First-principles data

SrLa₂TiO₆ (space group R3̄)
functional: SevenNet-0 (machine-learned potential)
volume: 15.1 Å³ per atom

La₄Pt₂Cu₅Ag (space group Fmm2)
functional: PET-OMat-S (machine-learned potential)
volume: 21.9 Å³ per atom

K₂Ba₂BiSb (space group P4̄m2), under biaxial strain of -1.5% in the (100) plane
functional: r²SCAN
volume: 47.0 Å³ per atom

BaCu₂Al₃ (space group P6/mmm)
functional: GGA-PBEsol
volume: 18.7 Å³ per atom

half-Heusler TiIrAs, pressurized to 8 GPa
functional: PET-OMAD-S (machine-learned potential)
volume: 16.3 Å³ per atom

RbNaIn₂Si₂ (space group P4mm)
functional: BEEF-vdW
volume: 30.0 Å³ per atom

Ti₄N₃ (space group Cmmm)
functional: HSEsol
volume: 10.3 Å³ per atom

RuPtGa₂ (space group Fm3̄m)
functional: vdW-DF-C09
volume: 14.1 Å³ per atom

TeO3 (space group R-3c), -3% biaxial strain in the (0001) plane
functional: HSE
volume: 11.0 Å³ per atom
measured: unstrained TeO3 (R-3c): volume 11.35 Å³/atom (diffraction)

LiGaS2 (space group P-4m2)
functional: PBEsol+D3(BJ)
volume: 19.2 Å³ per atom
measured: LiGaS2 (Pna21): volume 20.01 Å³/atom (diffraction)

Cd₈SSe₇ (space group P3m1)
functional: Stillinger-Weber (force field)
volume: 27.3 Å³ per atom

InCdBiCl₆ (space group P312)
functional: r²SCAN
volume: 32.0 Å³ per atom

WMoRh6 (space group P-6m2)
functional: MACE-MPA-0 (machine-learned potential)
volume: 14.3 Å³ per atom

Mg₂HfO₄ (space group Imma)
functional: r2SCAN+D3(BJ)-ATM
volume: 11.6 Å³ per atom

CaRhO₆I (space group P312)
functional: GGA-PBEsol
volume: 12.9 Å³ per atom

WO3 (space group Pbcm), +1.5% uniaxial strain along [100]
functional: r2SCAN+SOC
volume: 14.0 Å³ per atom
measured: unstrained WO3 (P21/c): volume 13.22 Å³/atom (diffraction)

BaLu₂Ag₃ (space group P4/mmm)
functional: GGA-PBEsol
volume: 24.3 Å³ per atom

Ga₂AlBP₄ (space group P3m1), under biaxial strain of +3% in the (101̄0) plane
functional: PET-MAD-S 1.6 (machine-learned potential)
volume: 19.0 Å³ per atom

In₂S₃ (space group C2/m)
functional: r²SCAN
volume: 23.2 Å³ per atom
measured: In2S3 (R-3c): volume 21.83 Å³/atom (diffraction)

InSnBi (space group F4̄3m)
functional: HSE
volume: 33.8 Å³ per atom

PtAlGe (space group F4̄3m)
functional: AM05
volume: 17.2 Å³ per atom

Zr₆AuP₂ (space group P6̄2m)
functional: GGA-PBEsol
volume: 19.0 Å³ per atom

TiTa₅ (space group P2/m)
functional: HSE
volume: 17.9 Å³ per atom

ZrAuAl (space group P6₃/mmc), -1.5% uniaxial strain parallel to [112̄0]
functional: HSE
volume: 18.3 Å³ per atom

K₂HfBr₆ (space group C2/m)
functional: GAM
volume: 35.5 Å³ per atom

Ti₄PdAu (space group Cmmm)
functional: r²SCAN
volume: 16.5 Å³ per atom

Na₃TeF (space group Pm3̄m), under biaxial strain of -0.8% in the (001) plane
functional: HSE12+SOC
volume: 20.3 Å³ per atom

As5AlN3P3 (space group P3m1)
functional: TM
volume: 19.6 Å³ per atom

Ag₂InGaTeSe₃ (space group P1)
functional: HSE
volume: 28.1 Å³ per atom

LiCuGa2SeS3 (space group P1)
functional: SevenNet-0 (machine-learned potential)
volume: 20.4 Å³ per atom

Nb₆C₂ON₃ (space group Cm), under biaxial strain of +1.2% in the (001) plane
functional: GGA-PBEsol
volume: 11.7 Å³ per atom

CsRb₃H₄Po₄ (space group Imm2)
functional: r²SCAN
volume: 35.0 Å³ per atom